{"formula": "MnAl2O4 spinel", "sg": "Fd-3m", "xc": "r2SCANh", "bulk elastic modulus [GPa]": 207, "measured": "bulk modulus = 200 GPa (single crystal, Brillouin scattering)"}
{"formula": "RbCaF3 (rubidium calcium fluoride)", "sg": "Pm-3m", "xc": "PBE+D3", "bulk elastic modulus [GPa]": 50, "measured": "bulk modulus = 50.33 GPa (perovskite, 298 K, adiabatic, ultrasonic pulse)"}
{"formula": "garnet-type Al2Co3O12Si3", "xc": "PBE+U", "bulk elastic modulus [GPa]": 162}
{"formula": "gamma′-trinickel aluminide", "xc": "DFT-PBE", "bulk elastic modulus [GPa]": 182, "measured": "bulk modulus = 171 GPa"}
{"formula": "gray antimony (Sb)", "xc": "rVV10", "bulk elastic modulus [GPa]": 35, "measured": "bulk modulus = 39.7 GPa (298 K, high-pressure X-ray diffraction)"}
{"formula": "KI", "sg": "Fm-3m", "xc": "BLYP", "bulk elastic modulus [GPa]": 9, "measured": "bulk modulus = 12.2 GPa (adiabatic)"}
{"formula": "rocksalt ytterbium monosulfide", "xc": "DFT-PBEsol", "bulk elastic modulus [GPa]": 72, "measured": "bulk modulus = 72 GPa (powder, high-pressure X-ray diffraction)"}
{"formula": "Cs2O12TeW3", "sg": "P63", "xc": "rVV10, Reuss's bound, as under hydrostatic pressure", "bulk elastic modulus [GPa]": 52}